First-principles data

C10H6As4O4 (Fmmm) was studied in rVV10, where its formation enthalpy equals -0.15 eV atom⁻¹. Within SOGGA, Ge3Ti (Cmcm) (remark: doubtful: it includes the strain energy of another functional's geometry) is found to have a formation enthalpy of -0.35 eV atom⁻¹. NaLi2AcP2 (P-3m1) (-1.6% uniaxial strain along [0001]) was studied in r2SCAN, where its theoretical Eg (direct) equals 1.594 eV. C2H5O3Re (P2_1/c) (under an applied pressure of 3 GPa) was studied in HSE06+D3, where its theoretical VBM–CBM gap equals 4.90 eV. SSeZr2 (P2_1/m) was studied in PBEsol, where its average volume per atom equals 18.5 Å³/atom. Ga2MgRh4V (P4/mmm) was studied in LDA, where its formation enthalpy equals -0.63 eV atom⁻¹. Within PET-OMat-S (machine-learned potential), CaPbSn4 (Immm) is found to have an average volume per atom of 28.7 Å³/atom. vacancy-ordered double perovskite cesium hexachlorostannate (Fm-3m) was studied in PET-OMat-S (machine-learned potential), where its average volume per atom equals 34.6 Å³/atom. Measurements on Cs2SnCl6 (Fm-3m) find a volume of 30.77 Å³/atom (diffraction). Bi3Sc4Te (Cmmm) was studied in PET-OMat-S (machine-learned potential) (remark: without LO-TO splitting), where its highest optical phonon frequency at Γ equals 207 cm⁻¹. C32H16O6 (P2_1/c) (under an applied pressure of 1 GPa) was studied in HSE06+D3(BJ) (remark: without LO-TO splitting), where its highest optical phonon frequency at Γ equals 3257 cm⁻¹. Within PBEsol, La2TaNbO8 (Pnc2) (at 12 GPa) (remark: doubtful) is found to have an orientationally averaged effective hole mass (harmonic average) of 2.799 mₑ. AgAl3Cu3 (P1) (P1 configuration, 50% heteroatomic pairs) was studied in PBEsol, where its DOS within ~0.4 eV of EF equals 0.289 states/eV per atom. Within r2SCAN, AgF6Hf (Fm-3m) is found to have an average volume per atom of 18.3 Å³/atom. Within PET-OMat-S (machine-learned potential), AlAs8Ga3In4 (P-4m2) is found to have a formation enthalpy of -0.28 eV atom⁻¹. Within PBEsol, GeSn4Te5 (R-3m) (remark: without LO-TO splitting) is found to have a highest optical phonon frequency at Γ of 144 cm⁻¹. AlBGa3N5 (R3m) was studied in r2SCAN+SOC, where its conduction-band effective mass equals 0.26 mₑ. Within r2SCAN, N3Ta2W (P-6) (lattice fixed to that of Ta2NbN3) is found to have a DOS within ~0.2 eV of EF of 0.372 states/eV per atom. rock-salt GaTe (Fm-3m) (at 4 GPa) was studied in PBEsol, where its DOS within ~0.2 eV of EF equals 0.357 states/eV per atom and its mean magnitude of the group velocity on the Fermi surface equals 12.58 10⁵ m/s. Within optB88-vdW+SOC, BaMoSe3 (P63/mmc) is found to have a net spin moment of 0.27 μB per atom. Within r2SCAN+D3(BJ)-ATM, C6H5NO3 (P21/m) (at 2 GPa) is found to have an average volume per atom of 8.7 Å³/atom. Measurements on C6H5NO3 (P21/m) at ambient pressure find a volume of 9.91 Å³/atom (125 K, diffraction). Ta8Nb2MoW (I4/mmm) was studied in PBEsol, where its average volume per atom equals 17.2 Å³/atom. bismuth disulfide (BiS2) (C2/c) was studied in r2SCAN, where its mean distance between the S site and its first-shell neighbors equals 2.696 angstrom. Au5Cr3 (Cmmm) was studied in PBEsol (remark: not the ground state), where its DOS within ~0.2 eV of EF equals 0.786 states/eV per atom, its spin polarization around the Fermi energy equals 45.27 % and its largest atomic spin magnetic moment equals 3.575 μ_B. beta-magnesium molybdate (under uniaxial strain of +1.5% in the [100] direction) was studied in PBEsol (remark: doubtful), where its orientationally averaged effective hole mass (harmonic average) equals 2.968 mₑ.